First-principles data

TaNbRu2Co2 in No. 44, uniaxial strain ∥ [010]: -0.5% by MACE-MPA-0 (machine-learned potential) => average volume per atom 14.1 Å³/atom
CuAu-I ordered InGaAs2 in No. 115, +3% axial strain along [110] at fixed cross-section by GGA-PBE => lowest q = 0 optical phonon frequency ν_opt (minus sign if imaginary) 61.13 cm-1
HfZr3O8 in No. 38, uniaxial strain ∥ [001]: -3% by GGA-PBE => cell parameter a 3.626 Å, b lattice parameter 7.249 Å, c lattice constant 10.22 Å, theoretical density 7.171 g/cc, mean nearest-neighbour distance 2.086 Å, shortest Hf–neighbor distance in the first coordination shell 2.077 Å
Mn3Co3Ni2N2 in P4mm by GGA-PBEsol (remark: doubtful) => energy relative to the ordered P-4m2 structure 17.47 meV per atom
Sn5MgO6 in No. 99 by r2SCAN+D3(BJ) => directional harmonic mean hole mass ⟨1/mh*⟩⁻¹ 1.347 m_e
CeO2 in No. 141 by CHGNet 0.3.0 (machine-learned potential) => average volume per atom 18.2 Å³/atom [experimental value: CeO2 (Fm-3m): volume 13.19 Å³/atom (295 K, diffraction)]
TaAs2 in No. 139 by MACE-MPA-0 (machine-learned potential) => lowest q = 0 optical phonon frequency ν_opt (minus sign if imaginary) 117.3 cm-1
Li5NCl2 in No. 166, uniaxial strain ∥ [1-100]: -0.75% by r2SCAN+D3(BJ)-ATM => average volume per atom 13.1 Å³/atom
Ti3V2N5 in No. 166, uniaxial strain ∥ [0001]: +1% by GFN1-xTB (tight binding) => average volume per atom 8.4 Å³/atom
WGeSi in No. 107, ε_biax = +1.5% in the (001) plane, all other strains zero by GGA-PBE (remark: without LO-TO splitting) => highest-frequency Γ mode without LO–TO splitting 350 cm-1
Hf2WMo3N6 in P3m1, -1.5% biaxial strain in the (0001) plane by optB88-vdW => calculated Eg 0.00 eV
Al4SbAs3 in No. 215, uniaxial strain ∥ [001]: +1.5% by PBEsol+D3(BJ) => conduction-band effective mass 0.16 m_e
NaBiTi2O6 in R3, +1.6% uniaxial strain along [0001], other dimensions held by WC => calculated minimum direct band gap 2.848 eV [experimental value: unstrained NaBiTi2O6 (alloy, R3c): band gap 3.26 eV (diffuse reflectance)]
rutile VO2 in No. 136, uniaxial strain ∥ [100]: -1% by GGA-PBEsol => c lattice constant 2.807 Å, theoretical density 4.780 g/cc, mean nearest-neighbour distance 1.905 Å, shortest V–neighbor distance in the first coordination shell 1.905 Å, maximum distance from V to its first-shell neighbors 1.916 Å, average transverse strain 0.391 % [experimental value: unstrained VO2 (C4 (rutile type), P42/mnm): density 4.65 g/cm³; unstrained VO2 (rutile, P42/mnm): a = 4.554, c = 2.856 Å (high-temperature metallic phase)]
ZrV2H4 in No. 88, (110) plane strained biaxially by +3.6% by GGA-PBEsol => near-Fermi-level density of states (DOS, window half-width ≈ 0.4 eV) 0.541 states/eV per atom
In2AlGaMg2O8 in No. 6 by GGA-PBE => shortest In–neighbor distance in the first coordination shell 2.203 Å, maximum distance from In to its first-shell neighbors 2.242 Å
Nb4AsP3 in C2, +2.25% biaxial strain in the (010) plane by r²SCAN (remark: doubtful) => near-Fermi-level density of states (DOS, window half-width ≈ 0.2 eV) 0.113 states/eV per atom
In4SbAs2P in No. 111, ε_biax = -3% in the (110) plane, all other strains zero by GFN1-xTB (tight binding) => E_strain -18.61 meV per atom, average in-plane normal stress (+ tensile, − compressive) 1.904 GPa
NaBO2 in No. 14 by SevenNet-0 (machine-learned potential) => polycrystalline shear modulus in the Voigt-Reuss-Hill approximation 19.14 GPa, Hill-averaged Young's modulus 49.95 GPa, ν_VRH 0.305, longitudinal wave speed cL in a polycrystal 5.817 km s⁻¹, transverse wave speed cT in a polycrystalline solid 3.082 km s⁻¹, Debye temperature from elastic wave velocities 430.1 K
In3Se2S in No. 8 by PBE0@PBE => calculated minimum direct band gap 1.590 eV
LaTaO4 in No. 115, at the lattice parameters of YTaO4 by GGA-PBE => mean nearest-neighbour distance 2.151 Å, ⟨dNN⟩ (La site, 4-fold coordination) 2.284 Å
Ru2Ir5Co5 in No. 156, (0001) plane strained biaxially by -2.25% by GGA-PBEsol => spin polarisation of the electronic states near the Fermi level 0.32 %, average in-plane normal stress (+ tensile, − compressive) -16.63 GPa
HfMoSi in No. 62 by LAK => near-Fermi-level density of states (DOS, window half-width ≈ 0.4 eV) 0.384 states/eV per atom
Rb2O6IBr in No. 8, at the lattice parameters of Cs2O6IBr by HSE06@PBE => calculated Eg 4.57 eV